Calculated properties

Formula  Space group  Case  Method  Remark  Result  observed
tetragonal titanium silicide Ti5Si4  P4_12_12, #92  (201) face  DFT (r2SCAN)  -  surface energy 2.2 J/m²  -
monoclinic GeAsSe  C2/m, #12  -  r2SCAN+rVV10  -  magnetic moment 0.0 μB per atom  -
scheelite-type YVO4  -  -  DFT (r2SCAN)  -  volume 12 Å³ per atom  YVO4 (I41/amd): volume 13.28 Å³/atom (diffraction)
cubic Na3PS4  I-43m, #217  -  r2SCAN+rVV10  -  formation energy -1.1 eV per atom  -
cubic magnesium zinc sulfide MgZn3S4  P-43m, #215  -  G0W0@r2SCAN, before the exciton  -  calculated band gap by G0W0, before the exciton 3.96 eV  -
triclinic CuP4S3Br  P-1, #2  -  AMSET (on r2SCAN's bands)  -  mobility of electrons in the cell 3.9 cm²/(V s); mobility of holes in the cell 9.3 cm²/(V s)  -
monoclinic KNiSbO4  Cm, #8  -  r2SCAN+U  -  formation energy -1.7 eV per atom  -
orthorhombic intermetallic Zr2Al3  Fdd2, #43  (010) face  DFT (r2SCAN)  -  work function 3.8 eV  -
sinoite (Si2ON2)  -  -  derived from diffusion Monte Carlo on cohesion (with LDA's fixed nodes) and from the RPA on formation and cohesion (on r2SCAN's orbitals)  -  shortfall of the RPA's cohesive energy 0.29 eV per atom  -
orthorhombic FeS2  -  -  DFT (r2SCAN)  -  density 4.93 g/cm³; energy above competing phases -94 meV/atom; cohesive energy 4.04 eV/atom  density 4.92 g/cm³ (marcasite, specific gravity), cohesive energy 3.92 eV per atom (marcasite)
yavapaiite-type BaTi(PO4)2  -  -  r2SCAN+rVV10  -  magnetic moment 0.0 μB per atom  -
Ba3Hf2O7  I4/mmm  -  r2SCAN, harmonic  -  lowest optical phonon at Γ (negative if imaginary) by r2SCAN 64 cm⁻¹; highest phonon at Γ without the LO shift by r2SCAN 673 cm⁻¹; lowest phonon among the waves that double the cell (negative if imaginary) by r2SCAN 33 cm⁻¹; most imaginary phonon (negative, or 0 if there is none) by r2SCAN 0 cm⁻¹; top of the phonon spectrum by r2SCAN 798 cm⁻¹; mean phonon frequency by r2SCAN 264 cm⁻¹  -
monoclinic intermetallic Mn3Pd7  C2/m, #12  (30-1) face  DFT (r2SCAN)  -  surface energy 1.7 J/m²  -
cubic KSnCl3  -  -  r2SCAN+rVV10  -  formation energy -1.6 eV per atom  -
F  Cmce  (112) surface  r2SCAN+rVV10  -  surface energy 0.1 J/m²  -
laitakarite (Bi4Se3)  R-3m, #166  -  r2SCAN+rVV10  -  formation energy -0.3 eV per atom  -
cubic manganese gold nitride Mn3AuN  Pm-3m, #221  -  DFT (r2SCAN)  the magnetic order is undecided  largest atomic moment 3.29 μB; magnetisation 1.97 T; size of the spin polarisation at Fermi level 19 %; lead of parallel spins over the best other order 2 meV per magnetic atom  -
tetragonal Ag2CuSbS4  I-42m, #121  -  DFT (r2SCAN)  -  volume 22 Å³ per atom  -
hexagonal ScHBr2  P6_3/mmc, #194  -  DFT (r2SCAN)  -  density 4.22 g/cm³; energy above competing phases 5 meV/atom; cohesive energy 3.77 eV/atom  -
TaGe2  P6222  -  DFT-PBEsol  -  bulk modulus 166 GPa  -
Sr5Ga6O14  P21/c  -  DFT (r2SCAN)  -  bulk modulus 97 GPa  -
hexagonal intermetallic EuTl3  P6_3/mmc, #194  -  DFT (r2SCAN)  -  density 11.07 g/cm³; energy above competing phases 8 meV/atom; cohesive energy 2.44 eV/atom; states at Fermi level 0.68 per eV per atom  -
orthorhombic barium yttrium iron oxide BaYFe2O5  Pmma, #51  -  UppASD on a fit to orders in HSE06  -  Néel temperature that the spin dynamics takes 553 K; frequency of the highest magnons at 300 K 15.2 THz; width of the highest magnons' line at 300 K 1.4 THz  -
orthorhombic potassium zirconium oxide K2Zr2O5  Pnna, #52  -  r2SCAN+U  -  density 4.10 g/cm³; energy above competing phases 13 meV/atom  density 4.08 g/cm³ (β, single crystal, X-ray density)
MgRuSn4  I4/mcm  (100) surface  r2SCAN+rVV10  -  surface energy 1.0 J/m²  -
pyrochlore Ca2Ru2O7  -  double counting: fixed, bands: pbesol, kelvin: 600  PBEsol+DMFT at 600 K with a fixed double counting, paramagnetic  -  paramagnet's gap by DMFT 0.0 eV; paramagnet's largest lasting local moment along one axis by DMFT 1.18 μB; largest instantaneous local moment along one axis by DMFT 1.99 μB  -
monoclinic zirconium sulfide ZrS3  P2_1/m, #11  -  r2SCAN+rVV10  -  volume 21 Å³ per atom  -
half-Heusler TiPtGe  F-43m, #216  -  hybrid DFT (HSE06)  -  calculated least direct gap 2.57 eV; density 10.06 g/cm³; energy above competing phases -236 meV/atom  -
monoclinic intermetallic La2Rh2Sn  C2/c, #15  (010) face  DFT (r2SCAN)  -  work function 3.3 eV  -
B3 BeS  -  -  r2SCAN+rVV10  -  volume 14 Å³ per atom  -
orthorhombic bismuth iron oxide Bi3FeO6  Cmc2_1, #36  -  r2SCAN+U  -  formation energy -1.4 eV per atom  -
monoclinic scandium niobium oxide ScNb2O6  P2_1/c, #14  -  DFT (r2SCAN)  -  mean voltage with Li down to 0.05 V 0.92 V; capacity for Li down to 0.05 V 738 mAh/g; change of volume with Li down to 0.05 V 61 %  -